ordered In$_{0.25}$Ga$_{0.75}$As$_{0.75}$Sb$_{0.25}$(010) slab (Cm), 8.3 Å film / PBEsol / E$_{surf}$: 0.54 J/m2
HfZr4CN4 (R3m) / PBEsol / ΔH$_{f}$: -1.79 eV per atom
ScSi2NbO8 (I-4m2), Ga substituting for Si (site 1 of 2), 1 in 6 / r²SCAN (remark: doubtful: the moment doesn't fit the electron count, so bands are partly filled on this k-mesh) / calculated largest energy gap near the Fermi level: 3.194 eV / calculated electronic gap between occupied and empty levels: 0.000 eV
TiNb$_{2}$Al$_{9}$ (C2/m), neutral aluminum vacancy (VAl) (site 2 of 5), 36-atom cell / PBEsol / electronic density of states near the Fermi level (within about 0.4 eV): 0.403 states/eV per atom
WSSe (Cm), isolated sheet, 2 layers / r2SCAN+D3(BJ) / average nearest-neighbor distance: 2.444 Å / vertical height h between the lowest and highest atoms: 9.865 Å / average interlayer distance d: 6.432 Å
vaesite (nickel disulphide) / PBE / mean atomic volume: 14.8 A^3/atom; vs measured: volume 15.24 Å³/atom (135 K, diffraction)
ordered Ga$_{0.75}$In$_{0.25}$N(010) slab (Cm), 6.6 Å film / MACE-MPA-0 (machine-learned potential) / E$_{surf}$: 1.36 J/m2
Rb$_{2}$Pd$_{3}$Se$_{4}$ (Fddd) / PBEsol / unit-cell parameter a: 6.347 Å / b-axis lattice constant: 11.07 Å / length of lattice vector c: 26.92 Å / density: 5.659 g cm⁻³ / average nearest-neighbor distance: 2.708 Å / shortest interatomic distance: 2.453 Å; vs measured: a = 11.076 Å (Guinier X-ray powder diffraction, on the paper's own axes)
HfZrSe2Te2 (P3m1), neutral Zr vacancy, 24-atom cell, from the pure elements / PBE (remark: doubtful: it includes the strain energy of another functional's geometry) / ΔE$_{f}$: 4.65 eV
antifluorite dimagnesium silicide(111) slab, 7.3 Å film / RPBE (remark: doubtful: it includes the strain energy of another functional's geometry) / E$_{surf}$: 0.54 J/m2
In2BAs3 (P3m1), (11-20) surface, 6.0 Å film / PBEsol / calculated smallest direct gap: 0.507 eV
BiSbSe$_{2}$Te (R3m) / optB88-vdW / second-order elastic constant C$_{13}$: 22.20 GPa / second-order elastic constant C$_{33}$: 39.48 GPa / second-order elastic constant C$_{44}$: 24.49 GPa / ν$_{VRH}$: 0.251
TiSi (Cmmm), (100) surface, 9.1 Å film / LDA / WF: 4.12 eV
double perovskite MgLa$_{2}$TiO$_{6}$(010) slab, 11.1 Å film / PBE (remark: doubtful: it includes the strain energy of another functional's geometry) / E$_{surf}$: 1.05 J/m2
wurtzite gallium monoarsenide(11$\bar{2}$0) slab, 6.1 Å film / HSE06@PBE / calculated energy gap: 1.49 eV; vs measured: bulk GaAs (phase not stated): band gap 1.42 eV (crystalline material)
MoSn2 (P6222), (0001) surface, 9.9 Å film / optB88-vdW / WF: 4.40 eV
Bi$_{3}$Se$_{4}$ (R$\bar{3}$m) / LDA / ΔH$_{f}$: -0.26 eV per atom; vs measured: formation enthalpy -204.5 kJ/mol (powder, 298 K, EMF of concentration cells)
Al$_{2}$BAs$_{3}$(11$\bar{2}$0) slab (P3m1), 5.7 Å film / PBE / conduction band minimum below the vacuum level: 4.37 eV
Zn6SSe5 (P3m1), neutral Zn vacancy (site 3 of 6), 48-atom cell / PBEsol (remark: doubtful) / net magnetic moment of the simulation cell (spin only): 0.161 μ_B / largest atomic spin magnetic moment: 0.021 μ_B
ordered InCl$_{0.5}$Br$_{0.5}$ (Amm2), isolated sheet, 3 layers / rev-vdW-DF2 / average nearest-neighbor distance: 2.944 Å / vertical height h between the lowest and highest atoms: 15.76 Å / average interlayer distance d: 6.136 Å
ZrTaN2 (P-6m2) / PBEsol / unit-cell parameter a: 3.038 Å / length of lattice vector c: 5.529 Å
ordered AlAs$_{0.5}$P$_{0.5}$ (P$\bar{4}$m2) / PET-OMAD-S+D3(BJ) (machine-learned potential) / mixing energy relative to AlAs and AlP in the F$\bar{4}$3m structure: 4.429 meV/atom
ordered Mg$_{0.25}$Zn$_{0.75}$S$_{0.75}$Se$_{0.25}$(010) slab (Cm), 7.8 Å film / PBE+D3 / ionization potential: 6.21 eV
δ-molybdenum mononitride (P6$_{3}$mc), nitrogen-site oxygen (ON) (site 2 of 2), 1 in 16 / PBEsol / unit-cell parameter a: 5.680 Å / length of lattice vector c: 5.646 Å / mean distance between the dopant and its 6 nearest neighbours: 2.222 Å / change in average atomic volume: 0.165 %